{"formula": "simple cubic arsenic", "case": "spin-unpolarized", "xc": "r2SCAN", "bulk modulus [GPa]": 86, "measured": "As (R-3m): bulk modulus 63.1 GPa (298 K)"}
{"formula": "mullite-type Al2Fe2Bi2O9", "case": "couplings: orders-hse06, transition: Néel, kelvin: 300", "xc": "UppASD on a fit to orders in HSE06", "Néel temperature that the spin dynamics takes [K]": 32}
{"formula": "VTi2O4", "sg": "C222_1, no. 20", "case": "double counting: following, bands: r2scan, kelvin: 600", "xc": "r2SCAN+DMFT at 600 K", "magnetic ions' share of the states at the poorer edge of the gap by DMFT, taken as 0 if there is no gap or a wide band sets it [%]": 0.00}
{"formula": "calcium plumbate", "sg": "Pbam, no. 55", "xc": "HSE06", "theoretical least direct gap [eV]": 3.02}
{"formula": "zinc indium telluride", "sg": "I-4, no. 82", "xc": "HSE06+D3", "volume [Å³/atom]": 32}
{"formula": "disodium cyanamide", "sg": "C2/m, no. 12", "xc": "r2SCAN", "density [g/cm³]": 2.25, "energy above competing phases [meV/atom]": -163, "cohesive energy [eV/atom]": 4.46}
{"formula": "C2S4O6F4", "sg": "P2_1/c, no. 14", "xc": "HSE06", "theoretical band gap [eV]": 4.6}
{"formula": "MoK2F5", "sg": "C2/c, no. 15", "xc": "derived from the RPA on the spins' coupling (on r2SCAN+U's orbitals)", "lead of the best antiparallel order over parallel spins by the RPA [meV per magnetic atom]": 6.1}
{"formula": "lithium hexahydroxostannate", "sg": "P-31m, no. 162", "xc": "r2SCAN", "energy of formation [eV/atom]": -1.4}
{"formula": "scandium(III) selenide", "sg": "Fddd, no. 70", "case": "(012) surface plane", "xc": "r2SCAN+rVV10", "surface energy [J/m2]": 0.7}
{"formula": "NiGeO3", "sg": "R-3, no. 148", "xc": "r2SCAN+U+rVV10", "shear modulus [GPa]": 108, "Young's modulus [GPa]": 278}
{"formula": "chromium(III) fluoride", "sg": "R-3c, no. 167", "case": "transition: Néel", "xc": "HSE06 fit to orders, Monte Carlo", "Néel temperature by the fit to orders in HSE06 [K]": 26, "measured": "Néel temperature 69.8 K (VF3 type, canted antiferromagnet)"}
{"formula": "wolframite-type manganese molybdate", "sg": "P2/c, no. 13", "xc": "spin-polarised G0W0 from HSE06", "margin from the conduction edge up to the lowest empty d level by G0W0 from HSE06 [eV]": 0.00}
{"formula": "SnIn2ZnP4", "sg": "I-42m, no. 121", "xc": "r2SCAN", "shear modulus [GPa]": 38, "Young's modulus [GPa]": 97}
{"formula": "Ca5Ir3O12", "sg": "P-62m", "xc": "r2SCAN", "lead of the lowest order, collinear or not, over parallel spins [meV per magnetic atom]": 9}
{"formula": "MgKP", "sg": "P4/nmm, no. 129", "xc": "HSE06", "theoretical least direct gap [eV]": 2.63}
{"formula": "FeMg2O4", "sg": "Cmmm, no. 65", "xc": "r2SCAN+U", "mean voltage with Li down to 1.5 V [V]": 2.29, "capacity for Li down to 1.5 V [mAh/g]": 398, "change of volume with Li down to 1.5 V [%]": 27, "share of the capacity that fully reducing Fe could supply [%]": 100}
{"formula": "LaCuO3", "sg": "Pm-3m", "xc": "r2SCAN+U", "density [g/cm³]": 7.32, "energy above competing phases [meV/atom]": 37}
{"formula": "Al3Co4Fe", "sg": "P4/mmm, no. 123", "case": "j: 0.4, double counting: fixed, bands: r2scan, kelvin: 600", "xc": "r2SCAN+DMFT at 600 K with J = 0.4 eV and a fixed double counting", "magnetic ions' share of the states at the poorer edge of the gap by DMFT, taken as 0 if there is no gap or a wide band sets it [%]": 0.00}
{"formula": "cadmium gallate", "sg": "Imma, no. 74", "xc": "r2SCAN", "volume [Å³/atom]": 11}
{"formula": "FeMn5", "sg": "Cmmm, no. 65", "xc": "r2SCAN", "largest atomic moment [μB]": 3.53, "magnetisation [T]": 0.00, "size of the spin polarisation at Fermi level [%]": 0.00, "lead of parallel spins over the best other order [meV per magnetic atom]": -181}
{"formula": "zinc-blende copper(I) bromide", "xc": "r2SCAN+rVV10", "net moment [μB/atom]": 0.0}
{"formula": "ordered Mg0.5Cd0.5O", "sg": "R-3m, no. 166", "xc": "r2SCAN", "volume [Å³/atom]": 11}
{"formula": "Bi2AuNa2", "sg": "C2/m, no. 12", "xc": "HSEsol", "volume [Å³/atom]": 28}
{"formula": "AlSiP", "sg": "R3m, no. 160", "xc": "the RPA on formation and cohesion (on r2SCAN's orbitals)", "cohesive energy by the RPA [eV per atom]": 4.16, "formation energy by the RPA [eV per atom]": -0.48}
{"formula": "CoMn2Si", "sg": "I-4m2, no. 119", "xc": "r2SCAN", "bulk modulus [GPa]": 148}
{"formula": "Nb7LaO12", "sg": "P2_1/c, no. 14", "xc": "derived from G0W0 from HSE06", "widening of HSE06's gap by G0W0 [eV]": -0.04}
{"formula": "Ni5Zn3", "sg": "Cmmm", "xc": "r2SCAN", "shear modulus [GPa]": 68, "Young's modulus [GPa]": 182}
{"formula": "Ni3Na2O5", "sg": "P-1, no. 2", "xc": "r2SCAN+U", "energy of formation [eV/atom]": -1.3}
{"formula": "Sc2Ni3Ga5", "sg": "Cmc21", "xc": "PBEsol+DMFT at 600 K with a fixed double counting, paramagnetic", "paramagnet's gap by DMFT [eV]": 0.0, "mass enhancement by DMFT": 1.09, "electronic heat capacity coefficient γ by DMFT, per formula unit [mJ/(mol K²)]": 10.5, "largest instantaneous local moment along one axis by DMFT [μB]": 0.99, "paramagnet's largest lasting local moment along one axis by DMFT [μB]": 0.05}
{"formula": "Al4CoY2Ge2", "sg": "I4/mmm, no. 139", "xc": "r2SCAN+DMFT at 600 K with a fixed double counting, paramagnetic", "paramagnet's gap by DMFT [eV]": 0.0, "mass enhancement by DMFT": 1.04, "electronic heat capacity coefficient γ by DMFT, per formula unit [mJ/(mol K²)]": 4.4, "largest instantaneous local moment along one axis by DMFT [μB]": 1.26, "paramagnet's largest lasting local moment along one axis by DMFT [μB]": 0.03}
{"formula": "Heusler GaFeCo2", "xc": "r2SCAN+DMFT at 600 K with a fixed double counting, paramagnetic", "paramagnet's gap by DMFT [eV]": 0.0, "largest instantaneous local moment along one axis by DMFT [μB]": 2.82, "paramagnet's largest lasting local moment along one axis by DMFT [μB]": 2.61, "measured": "band gap 0 eV (metallic, no gap)"}